| crystal | space group | system | functional | remark | result | observed |
|---|---|---|---|---|---|---|
| A15 V3Ge | Pm-3n | As substitutional on Ge, 1 in every 8 substituted | PBEsol+DMFT | - | largest lasting moment of a d shell in the paramagnet 0.298 μB; largest instantaneous moment of a d shell 1.885 μB | - |
| Ni2CoMn | I4/mmm | - | MEAM (force field) | without LO-TO splitting | top optical phonon 292 cm⁻¹ | - |
| Pt3Cs2Te4 | Fmmm | (110) surface, 9.0 Å slab | PBEsol | - | work function 4.2 eV | - |
| Ga7ZnCa2 | P-4m2 | neutral Ga-on-Ca antisite defect, pure-element reservoirs, 30-atom supercell | LDA | doubtful: it includes the strain energy of another functional's geometry | defect formation energy 2.8 eV | - |
| PtAcI | - | Br substitutional on I in a sheet, 12.5% Br-doped | HSE06 | - | electron affinity 4.0 eV | - |
| Bi2Sb4Te9 | P3m1 | Sn substitutional on Sb (site 2 of 4), 1 in every 12 substituted | r2SCAN+D3(BJ) | - | lattice constant a 4.311 Å; lattice constant c 31.20 Å; mean distance from the doped site to its 6 nearest neighbours 3.095 Å; change in volume per atom -0.314 % | - |
| SnTiO3 | P21/m | (010) surface, 3.7 Å film | PBEsol | - | ionization potential 6.1 eV | - |
| PtCuCaGe2 | I-4m2 | neutral Ca monovacancy, pure-element reservoirs, 25-atom supercell | r²SCAN | - | defect formation energy 3.5 eV | - |
| MnCo2Ge | Fm-3m | Cd substituting for Mn, 1 in 8 | r²SCAN | - | lattice constant a 5.721 Å; mean distance from the doped site to its 8 nearest neighbours 2.547 Å; change in volume per atom 1.882 % | - |
| Ca3PCl3 | Pm-3m | - | vdW-DF2 | - | volume 27 Å³ per atom | volume 26.22 Å³/atom (diffraction) |
| Au3Rb5O2 | Pbam | (100) surface, 14.6 Å slab | r²SCAN | - | surface energy 0.3 J/m² | - |
| Al4Fe2Sc | I4/mmm | - | HSE06 | - | density of states within about 0.4 eV of the Fermi level 0.361 states/eV per atom; spin polarisation near the Fermi level -20.12 %; largest spin moment on one atom 2.763 μB | - |
| Ni4Ba4SiGe7 | Cm | - | HSE06 | - | volume 21 Å³ per atom | - |
| Hf3N | R-3c | (10-10) surface, 8.0 Å slab | HSE12s | - | calculated band gap 0.0 eV | - |
| Ta4WC5 | I4/mmm | (110) surface, 8.8 Å film | HSE06 | - | calculated band gap 0.0 eV | - |
| Sn4SiGe3 | Pmm2 | neutral Ge monovacancy (next to 2 Ge and 2 Sn), periodic cell with 32 atoms | rev-vdW-DF2 | - | density of states within about 0.4 eV of the Fermi level 0.248 states/eV per atom | - |
| CuSc4Mg3 | P4/mmm | - | r2SCAN+D3(BJ) | doubtful: it includes the strain energy of another functional's geometry | energy of formation -0.1 eV per atom | - |
| SnAg3La4 | I4/mmm | (100) surface, 8.1 Å slab | r2SCAN+SOC | doubtful: it includes the strain energy of another functional's geometry | surface energy 0.8 J/m² | - |
| Pt | Fm-3m | (111) surface, 9.0 Å film | r²SCAN | - | surface energy 1.7 J/m² | Pt (Fm-3m): mean surface energy 2.28 J/m² (polycrystal) |
| CuAl | P21/m | (010) surface, 10.0 Å slab | HSE12 | - | work function 4.7 eV | - |
| 1T-SnSe2 | P-3m1 | B substituting for Sn, 1 in 9 | LDA | doubtful: it includes the strain energy of another functional's geometry | substitution energy 2.1 eV | - |
| Cu2MgP2O8 | P1 | neutral P-on-Cu antisite defect (site 2 of 2), periodic cell with 26 atoms | AM05 | doubtful: the run may have ended in a false, metastable or unconverged electronic or spin state | net spin moment of the cell 0.004 μB; largest spin moment on one atom 0.002 μB | - |
| stibnite Sb2S3 | Pnma | sheet, 2 layers | r2SCAN+D3(BJ) | - | electron affinity 4.1 eV | - |
| CoNbP | Pnma | (010) surface, 5.4 Å slab | mBEEF | - | density of states within about 0.2 eV of the Fermi level 0.898 states/eV per atom | - |